fluorite-type SrCl2, -0.8% uniaxial strain along [110] by MACE-MPA-0+D3(BJ) (machine-learned potential) -> lowest ω_opt(Γ) (< 0 if imaginary) 133.3 cm^-1
Zn2Ag2Sr3P4 in P-3m1 by HSE06 -> incompressibility 62 GPa
Zn6CdO7 in R3m by PBEsol -> isotropic shear modulus μ (Hill approximation) 33.75 GPa, Hill Young's modulus E_H 93.53 GPa, C11 193.2 GPa, C12 108.4 GPa, C13 99.05 GPa, C33 230.6 GPa
chalcostibite CuSbS2 in Pnma, -1.6% biaxial strain in the (001) plane by HSE06 -> a 5.970 angstrom, b 3.746 angstrom, lattice constant c 14.77 angstrom, mass density 5.017 g cm⁻³, average nearest-neighbor distance 2.339 angstrom, d_min(Cu–first shell) 2.305 angstrom [measured: CuSbS2 (orthorhombic chalcostibite, Pnma): a = 6.021, b = 3.802, c = 14.501 Å (powder XRD, on the paper's own axes); unstrained CuSbS2 (chalcostibite, Pnma): density = 4.95 g/cm³]
InVF3 in Pm-3m by PET-OMat-S (machine-learned potential) -> incompressibility 64 GPa
MoHf4 in I4/m by vdW-DF3-opt1 -> DOS near E_F (about ±0.2 eV) 1.200 states/eV per atom
Al2GaN3 in I-4m2, +1.6% uniaxial strain along [100] by PBEsol -> lowest ω_opt(Γ) (< 0 if imaginary) 212.3 cm^-1, κ_l,avg (300 K) 111.2 W/m-K, κ_L (⊥ c, 300 K) 130.8 W/m-K, isotropic average of the lattice thermal conductivity tensor at 300 K in the absence of isotopic disorder 116.0 W/m-K
InSCl in R3m by r2SCAN+D3(BJ) (remark: without LO-TO splitting) -> maximum zone-center phonon frequency (no LO-TO splitting) 359 cm^-1
ordered GaP0.25As0.25Sb0.5 in Pmm2, +1.5% uniaxial strain along [010] by PBEsol -> V/N 25.0 Å³/atom
SrCu2O2 in I41/amd, +1% uniaxial strain along [001] by r2SCAN+D4 -> theoretical lowest direct bandgap 2.049 eV [measured: unstrained SrCu2O2 (I41/amd): band gap = 3.3 eV (298 K)]
Nb2C in P-3m1, +1.6% biaxial strain in the (10-10) plane by AM05 -> V/N 14.1 Å³/atom
AlFeMn2 in F-43m by HSE06 -> V/N 15.2 Å³/atom
SnO2 in C2/m by r2SCAN -> V/N 14.0 Å³/atom [measured: SnO2 (P42/mnm): volume = 11.91 Å³/atom (diffraction)]
La2IrAg in P21/m by r2SCAN -> average bond length from Ir to its 9 closest atoms 3.066 angstrom
Ag3SO4F in P-43m, at 4 GPa by HISS (remark: without LO-TO splitting) -> maximum zone-center phonon frequency (no LO-TO splitting) 1153 cm^-1
ordered Pb2CdSe2.5Te0.5 in P-3m1 by PBEsol -> formation energy from the elements -0.48 eV/atom
ordered Zr0.5Ti0.5TaNb2Ge2 in I4mm by PBEsol -> DOS near E_F (about ±0.4 eV) 0.482 states/eV per atom, highest Gamma-point phonon wavenumber of the calculated cell 316.7 cm^-1, alloy formation enthalpy from the P4mm parent compounds TiTaNb2Ge2 and ZrTaNb2Ge2 5.320 meV per atom
Ba4SbBiO in I4mm by HSE06 (remark: doubtful: it includes the strain energy of another functional's geometry) -> formation energy from the elements -1.65 eV/atom
Pt2AuAl in P4/mmm by r2SCAN -> lowest ω_opt(Γ) (< 0 if imaginary) 91.94 cm^-1
GaRhRuHf in F-43m, +1.5% biaxial strain in the (001) plane by PBEsol -> DOS near E_F (about ±0.2 eV) 0.106 states/eV per atom, E_strained − E_unstrained 7.620 meV per atom, mean in-plane stress σ_∥ (positive = tensile) 5.433 GPa
Mg6S2Te3Se in Cm by PET-MAD-S 1.6 (machine-learned potential) (remark: without LO-TO splitting) -> maximum zone-center phonon frequency (no LO-TO splitting) 362 cm^-1
WAlLuO6 in P312 by PBEsol (remark: doubtful: two programs disagree under PBEsol) -> κ_L (⊥ c, 300 K) 6.689 W/m-K
GaAl2B2P5 in Cm by PET-OMAD-S (machine-learned potential) (remark: without LO-TO splitting) -> maximum zone-center phonon frequency (no LO-TO splitting) 685 cm^-1
HfW2N in Cmmm by MS2 -> DOS near E_F (about ±0.2 eV) 0.697 states/eV per atom, average electron speed at the Fermi level 3.527 10⁵ m/s